Calculated properties

| Compound | Symmetry | Case | Functional | Remark | Calculated energy gap [eV] | lab value |
|---|---|---|---|---|---|---|
| Sc3Ga2AlN6 | P3m1 | - | HSE06 hybrid DFT | - | 3.72 | - |
| cubic strontium titanium trioxide | Pm-3m | +1% uniaxial strain parallel to [001] | HSE06 hybrid DFT | - | 3.22 | unstrained SrTiO3 (Pm-3m): band gap 3.2 eV (powder, photoelectrochemical photocurrent spectrum) |
| CaZnO2 | P-4m2 | ε_biax = -0.75% in the (001) plane | PBE0@PBE | - | 3.76 | - |
| Sn2GeSiO8 | C2 | -1% biaxial strain in the (001) plane | GGA-PBEsol | - | 2.61 | - |
| KHgSb | P63/mmc | - | GGA-PBE | - | 0.00 | band gap 0.2 eV (roughly, an indirect gap, at 10 K, by angle-resolved photoemission, on a single crystal) |
| YSc4GaN6 | Cm | fixed YSc4InN6 cell | GGA-PBEsol | - | 0.46 | - |
| CdZnIn4O8 | F-43m | ε_biax = +2% in the (110) plane | HSE06@PBE | - | 2.46 | - |
| cubic perovskite PbSnO3 | Pm-3m | - | GW (G0W0 from PBE) | - | 2.64 | PbSnO3 (Fd-3m): band gap 2.8 eV (powder, UV-vis diffuse reflectance) |
| YSc2In3N6 | C2/m | - | WC | doubtful: the k-points may have missed a band edge, or a crossing of bands | 0.24 | - |
| boron monoarsenide (BAs) | F-43m | fixed BP cell | r2SCAN meta-GGA | - | 1.20 | unstrained BAs (zincblende, F-43m): band gap 1.83 eV (single crystal, UV-Vis transmission) |
| hafnium(IV) silicate (HfSiO4) | F-43m | (111) in-plane biaxial strain of +2%, no out-of-plane cell relaxation | HSE06@PBE | - | 6.29 | unstrained HfSiO4 (amorphous): band gap 6.0 eV |
| zinc-blende boron monophosphide | - | - | HSE06 hybrid DFT | - | 2.14 | band gap 2.0 eV (298 K) |